1. lithium fluoride (F-43m): DFT-LDA one-third of the trace of the high-frequency dielectric tensor 1.938, orientationally averaged refractive index in the long-wavelength limit 1.392, birefringence (n_e − n_o) 0.000; vs measured: LiF (Fm-3m): electronic permittivity 2, refractive index 1.3791 (at 1970.1 nm, 293 K)
2. BrO3Rb (R3m): DFT-LDA one-third of the trace of the high-frequency dielectric tensor 2.749, orientationally averaged refractive index in the long-wavelength limit 1.658, birefringence (n_e − n_o) -0.141
3. Cd2S2SeZn (Imm2), (010) plane strained biaxially by -0.8%: GGA-PBE (remark: doubtful) one-third of the trace of the high-frequency dielectric tensor 6.745, orientationally averaged refractive index in the long-wavelength limit 2.597
4. ordered YSc0.5In0.5N2 (P2/m), (010) plane strained biaxially by -0.5%: GGA-PBEsol (remark: doubtful) one-third of the trace of the high-frequency dielectric tensor 10.28, orientationally averaged refractive index in the long-wavelength limit 3.206
5. Al2As2GaP (P3m1), -1.5% strain applied along the [0001] axis: GGA-PBE (remark: doubtful) one-third of the trace of the high-frequency dielectric tensor 10.19, orientationally averaged refractive index in the long-wavelength limit 3.192
6. barium dibromide (Fm-3m), at the lattice parameters of BaCl2: GGA-PBEsol one-third of the trace of the high-frequency dielectric tensor 3.793, orientationally averaged refractive index in the long-wavelength limit 1.948, birefringence (n_e − n_o) 0.000; vs measured: unstrained BaBr2 (Pnma): refractive index 1.75 (at 589 nm, 298 K)
7. C2HfSi (P6_3mc), (10-10) in-plane biaxial strain of +1.5%, no out-of-plane cell relaxation: GGA-PBEsol (remark: doubtful) one-third of the trace of the high-frequency dielectric tensor 12.79, orientationally averaged refractive index in the long-wavelength limit 3.576
8. ScBAlN3 (P3m1): GGA-PBEsol (remark: doubtful) one-third of the trace of the high-frequency dielectric tensor 9.443, orientationally averaged refractive index in the long-wavelength limit 3.073